Calculated properties

potassium lithium indium oxide K2Li3InO4 (P2_1/c) by r2SCAN → formation energy -1.79 eV/atom
Ca2SiI6 (R-3) by HSE06 → theoretical band gap 3.64 eV
potassium nickel phosphide K2NiP2 (Cmcm) by r2SCAN, of the electrons alone, at long wavelengths → birefringence 0.917, refractive index 2.721
tantalum silicide TaSi2 (I4/mmm) by r2SCAN → theoretical band gap 0.00 eV; vs expt.: TaSi2 (P6222): band gap 0 eV (a metal, no gap)
titanium rhenium carbide Ti2ReC3 (P6_3/mmc) by r2SCAN → density 8.81 g/cm³, energy above competing phases 97 meV/atom, cohesive energy 7.20 eV/atom, states at Fermi level 0.35 per eV per atom
α-MoO3·H2O by HSE06 → theoretical band gap 4.69 eV
AlSi2P (Pmm2) by r2SCAN → density 2.32 g/cm³, cohesive energy 4.39 eV/atom
magnesium scandium tantalum oxide Mg2ScTaO6 (R-3) by r2SCAN+rVV10 → net magnetic moment 0.00 μB/atom
monoclinic GeAs by HSE06 → theoretical band gap 0.95 eV; vs expt.: band gap 0.8 eV (monoclinic layered, single crystal, 77 K, scanning tunnelling spectroscopy)
Bi2Sb2Te3 (R-3m) by r2SCAN → formation energy -0.18 eV/atom
delafossite AgFeO2 (R-3m) by r2SCAN+U → mean electron effective mass 0.82 m_e
Li2SrGeO4 (Pmn2_1) by r2SCAN → formation energy -2.42 eV/atom